DFT results

We ran PBEsol on pyrochlore Ir₂Pb₂O₇ (+2% equibiaxial strain in (111)) and found that its atomic volume is 13 Å3/atom.

When HfNbTiN3 [Imm2] is calculated with PET-OMat-S (machine-learned potential), the atomic volume is 11 Å3/atom.

When Pt2ZnSn [F-43m] (at 12 GPa) is calculated with PBEsol, the atomic volume is 15 Å3/atom.

When trigonal AgCuCl₂ [P3m1, #156] (+2.4% equibiaxial strain in (0001)) is calculated with PBE, the atomic volume is 24 Å3/atom.

We ran PBE+D3(BJ) on trigonal SnPt₃SSe₇ [P3m1, #156] (+2.4% equibiaxial strain in (0001)) and found that its atomic volume is 21 Å3/atom.

When orthorhombic TaMo₂CN₂ [Amm2, #38] is calculated with PBE, the atomic volume is 11 Å3/atom.

Measurements on unstrained Al2O3 (C2/m) find a volume of 9.37 Å³/atom (diffraction). When θ-Al2O3 [C2/m] (+1.5% uniaxial strain along [010]) is calculated with PET-OMAD-S+D3(BJ) (machine-learned potential), the atomic volume is 9 Å3/atom.

We ran MACE-MPA-0 (machine-learned potential) on cubic ordered Sr₀.₅Ba₀.₅RuO₃ [Fm3̄m, #225] (under 2 GPa pressure) and found that its atomic volume is 13 Å3/atom.

When orthorhombic TiSiO₄ [Cmmm, #65] is calculated with vdW-DF, the atomic volume is 10 Å3/atom.

We ran PBEsol on tetragonal MnFeCo₃Ni₃ [P4̄m2, #115] (under 3 GPa pressure) and found that its atomic volume is 10 Å3/atom.

When CuAu-I ordered Ga₀.₅In₀.₅As [P4̄m2, #115] is calculated with PBE, the atomic volume is 27 Å3/atom.

We ran SevenNet-0+D3(BJ) (machine-learned potential) on layered perovskite Rb₂MnF₄ and found that its atomic volume is 18 Å3/atom.

When KOs2S6 [Fd-3m] is calculated with PET-OMat-S (machine-learned potential), the atomic volume is 25 Å3/atom.

Experiment gives YTaO4 (P2/c) a volume of 12.25 Å³/atom (diffraction). We ran MACE-MPA-0+D3(BJ) (machine-learned potential) on M-type YTaO₄ and found that its atomic volume is 12 Å3/atom.

We ran PBEsol on rhombohedral LaSbRu₂O₆ [R32, #155] and found that its atomic volume is 12 Å3/atom.

We ran MACE-MPA-0 (machine-learned potential) on Lu2GaAlO6 [C2/m] and found that its atomic volume is 11 Å3/atom.

As measured, unstrained MoN (P63mc) has a volume of 10.01 Å³/atom (diffraction). We ran PBEsol on WC-type MoN (-3% equibiaxial strain in (0001)) and found that its atomic volume is 10 Å3/atom.

We ran r2SCAN on W2RuPt [Pmm2] and found that its atomic volume is 15 Å3/atom.

Experiment gives SiC (R3m) a volume of 10.34 Å³/atom (diffraction). When orthorhombic SiC [Pmma, #51] is calculated with PBEsol, the atomic volume is 11 Å3/atom.

When hexagonal CoNb₃S₆ [P6₃22, #182] is calculated with PBEsol, the atomic volume is 16 Å3/atom.

When orthorhombic Ca₂Cr₂O₅ [Pbam, #55] is calculated with PBEsol (remark: not the ground state), the atomic volume is 11 Å3/atom.

When monoclinic Mg₅Cd₂O₇ [C2/m, #12] (-3% equibiaxial strain in (001)) is calculated with PBEsol, the atomic volume is 10 Å3/atom.

When monoclinic Al₂B₃N₃P₂ [Cm, #8] (under 5 GPa pressure) is calculated with PBE, the atomic volume is 10 Å3/atom.

We ran SCAN on cubic HgSb₃ [Pm3̄m, #221] and found that its atomic volume is 26 Å3/atom.

In experiments on SrNbO3 (Pnma) at ambient pressure, the volume is 13.07 Å³/atom (diffraction). When tetragonal SrNbO₃ (under 5 GPa pressure) is calculated with PBE, the atomic volume is 13 Å3/atom.

When rhombohedral ordered Mg₀.₇₅Zn₀.₂₅O [R3̄m, #166] is calculated with optB88-vdW, the atomic volume is 10 Å3/atom.

We ran PBEsol on trigonal ordered GaP₀.₅As₀.₅ [P3m1, #156] and found that its atomic volume is 22 Å3/atom.

We ran MACE-MPA-0 (machine-learned potential) on tetragonal ordered Sn₀.₅Ge₀.₅O₂ [I4₁/a, #88] and found that its atomic volume is 11 Å3/atom.

When trigonal PtSSe [P3m1, #156] (P3m1-ordered, unlike-pair fraction 38%) is calculated with PBE+D3(BJ), the atomic volume is 18 Å3/atom.

We ran MACE-MPA-0 (machine-learned potential) on rhombohedral ordered AgTa₀.₅Nb₀.₅O₃ [R3, #146] (+1% equibiaxial strain in (0001)) and found that its atomic volume is 13 Å3/atom.

We ran PET-OMat-S (machine-learned potential) on cubic Pb₂CaWO₆ [Fm3̄m, #225] and found that its atomic volume is 15 Å3/atom.

As measured, unstrained LaAlO3 (Pm-3m) has a volume of 11.08 Å³/atom (diffraction). We ran PBEsol on cubic perovskite LaAlO₃ (uniaxial [001] strain of -1%) and found that its atomic volume is 11 Å3/atom.